Formula & Space group & Case & Method & Remark & Result & experimental value \\
\hline
NaCaC$_{9}$ & P-3m1, #164 & compare: mixture & RPBE against the same mixture & - & ΔE$_{RPBE}$ vs. competing-phase mixture 57 meV per atom & - \\
radium carbonate (RaCO$_{3}$) & P6$_{3}$mc, #186 & - & r²SCAN & - & volumetric mass density 5.79 g cm⁻³; decomposition energy (negative if stable) 13 meV per atom; cohesive energy 5.89 eV atom⁻¹ & - \\
AgRhF$_{6}$ & P-1, #2 & element: Rh & PBEsol+U+V (U and V by linear response) & - & fundamental gap from Hubbard-corrected PBEsol (PBEsol+U+V) 1.70 eV & - \\
potassium tetrabromomercurate (K$_{2}$HgBr$_{4}$) & Pbam, #55 & - & r2SCAN+rVV10 & - & volumetric mass density 4.34 g cm⁻³; cohesive energy 2.59 eV atom⁻¹ & - \\
Cs$_{3}$SrTlSn$_{3}$ & C2/m, #12 & - & r²SCAN & - & volumetric mass density 4.62 g cm⁻³; decomposition energy (negative if stable) 42 meV per atom; cohesive energy 2.38 eV atom⁻¹ & - \\
LiTiTe$_{2}$ & R3m, #160 & - & r2SCAN+rVV10 & the magnetic order is undecided & max. atomic moment 0.87 μB; saturation magnetisation μ_0M_s 0.13 T; FM stabilisation energy against the most favourable competing order 1 meV per magnetic atom & - \\
CoNbCl$_{6}$ & R3, #146 & - & r2SCAN+U & - & magnetic moment per atom 0.00 Bohr magnetons per atom & - \\
YBiCl6 & P-3 & - & r2SCAN+rVV10 & - & volumetric mass density 4.37 g cm⁻³; decomposition energy (negative if stable) 5 meV per atom; cohesive energy 3.80 eV atom⁻¹ & - \\
Ba$_{3}$As$_{2}$S$_{8}$ & C2/c, #15 & - & r²SCAN & - & ΔE$_{f}$ -1.31 eV atom⁻¹ & - \\
potassium manganese chloride (KMnCl$_{3}$) & P4/mbm, #127 & - & r2SCAN+U fit to orders, Monte Carlo & - & Néel temperature from energy mapping 84 K & KMnCl3 (Pnma): Néel temperature 100 K (roughly) \\
KLa5Bi4Te2 & P-3m1 & - & optB86b-vdW & - & V/N 36.7 Å3/atom & - \\
Mn4Ni4PtGa & R-3m & - & r²SCAN & - & V/N 12.9 Å3/atom & - \\
KBe(CO$_{3}$)F & P3c1, #158 & - & HSE06 & - & calculated E$_{gap}$ 7.10 eV & - \\
Lu$_{3}$GaGe & Pmc2$_{1}$, #26 & - & r²SCAN & - & V/N 22.7 Å3/atom & - \\
Cs2ReCl6 & Fm-3m & - & r2SCAN+rVV10, at 300 K with vibrations & - & V(300 K) from r2SCAN with phonon contributions 30.32 Å3/atom & volume 29.96 Å³/atom (diffraction) \\
Ta$_{8}$CoTe & P4/nmm, #129 & - & r2SCAN+rVV10 & - & V/N 18.2 Å3/atom & - \\
Tl$_{2}$Ho$_{4}$O$_{9}$ & C2/m, #12 & - & r²SCAN & 4f moments left out & magnetic moment per atom 0.00 Bohr magnetons per atom & - \\
PH$_{5}$Cl$_{4}$ & Cm, #8 & - & r2SCAN+rVV10 & - & V/N 17.3 Å3/atom & - \\
Ca$_{2}$AlSbO$_{6}$ & P2$_{1}$/c, #14 & - & AFQMC on the volume (with the RPA's size correction and r2SCAN's curve) & - & V$_{0}$ (AFQMC) 11.03 Å3/atom; B$_{0}$ (AFQMC) 181 GPa & - \\
HgW$_{2}$Cl$_{6}$ & Fm-3m, #225 & - & HSE06 & - & electronic band gap at the HSE06 level 1.31 eV & - \\
A-site-ordered spinel CuInCr$_{4}$Se$_{8}$ & - & - & r²SCAN & - & max. atomic moment 2.94 μB; saturation magnetisation μ_0M_s 0.46 T & - \\
SrRuOsO6 & P312 & - & r²SCAN & - & max. atomic moment 1.31 μB; saturation magnetisation μ_0M_s 0.00 T & - \\
rubidium lead fluoride (RbPbF$_{3}$) & R3c, #161 & - & HSE06+D3 & - & V/N 20.2 Å3/atom & - \\
Ba2SrSb2 & Pnma & - & HSE06 & - & calculated min. direct gap 1.23 eV & - \\